First-principles data

Ni3Co2 [#15] was studied in GGA-PBEsol, where its longitudinal speed of sound in a polycrystal equals 6.347 km/s, its transverse speed of sound in a polycrystal equals 3.363 km/s and its elastic Debye temperature equals 512.8 K.

Within MACE-MPA-0 (machine-learned potential), Sr2ScCuO6 [Fm-3m] is found to have a longitudinal speed of sound in a polycrystal of 6.430 km/s, a transverse speed of sound in a polycrystal of 3.521 km/s and an elastic Debye temperature of 504.9 K.

Within SevenNet-l3i5 (machine-learned potential), AgCu4Sn [#216] is found to have a longitudinal speed of sound in a polycrystal of 4.032 km/s, a transverse speed of sound in a polycrystal of 1.658 km/s and an elastic Debye temperature of 228.8 K.

Be4OsGe [#216] (on the lattice of Be4FeGe) was studied in MACE-MPA-0 (machine-learned potential), where its longitudinal speed of sound in a polycrystal equals 7.679 km/s, its transverse speed of sound in a polycrystal equals 3.998 km/s and its elastic Debye temperature equals 644.3 K.

Within GGA-PBEsol, IrNiCu3Al5 [#99] (remark: doubtful) is found to have a longitudinal speed of sound in a polycrystal of 5.524 km/s, a transverse speed of sound in a polycrystal of 2.654 km/s and an elastic Debye temperature of 380.4 K.

Within PET-MAD-S 1.6 (machine-learned potential), rock-salt TiC [Fm-3m] is found to have a longitudinal speed of sound in a polycrystal of 9.994 km/s, a transverse speed of sound in a polycrystal of 6.053 km/s and an elastic Debye temperature of 916.9 K. As measured, TiC (Fm-3m) has a longitudinal speed of sound of 10.12 km/s (ceramic, ultrasonic pulse-echo), a transverse speed of sound of 6.1 km/s (ceramic, 96% dense, pulse-echo ultrasonic) and a Debye temperature of 935 K (single crystal, 295 K, from elastic constants, ultrasonic coherent pulse/cw velocities along [110]).

CrSn12 [Im-3] was studied in SevenNet-l3i5 (machine-learned potential), where its longitudinal speed of sound in a polycrystal equals 2.473 km/s, its transverse speed of sound in a polycrystal equals 0.726 km/s and its elastic Debye temperature equals 82.44 K.

Within PET-OMat-S (machine-learned potential), SC16 AlAs (on the lattice of GaAs) is found to have a longitudinal speed of sound in a polycrystal of 5.311 km/s, a transverse speed of sound in a polycrystal of 3.072 km/s and an elastic Debye temperature of 362.7 K. In the lab, unstrained AlAs (F-43m) shows a longitudinal speed of sound of 5.7 km/s (approximate, derived from GaAs/AlAs superlattice line frequencies with elastic model, along growth axis, Raman folded acoustic phonons). In the lab, unstrained AlAs (sphalerite, F-43m) shows a Debye temperature of 417 K.

Ce5P4S [Immm] was studied in GGA-PBEsol, where its longitudinal speed of sound in a polycrystal equals 5.003 km/s, its transverse speed of sound in a polycrystal equals 2.964 km/s and its elastic Debye temperature equals 343.2 K.

Within EAM (force field), L12 Cu3Al is found to have a longitudinal speed of sound in a polycrystal of 3.952 km/s, a transverse speed of sound in a polycrystal of 1.509 km/s and an elastic Debye temperature of 215.3 K.

Within GGA-PBEsol, FeCo2Pt5Ni2 [P2/m] is found to have a longitudinal speed of sound in a polycrystal of 4.973 km/s, a transverse speed of sound in a polycrystal of 2.653 km/s and an elastic Debye temperature of 375.1 K.

Within MACE-MPA-0 (machine-learned potential), half-Heusler LiInSn is found to have a longitudinal speed of sound in a polycrystal of 2.880 km/s, a transverse speed of sound in a polycrystal of 1.329 km/s and an elastic Debye temperature of 150.8 K.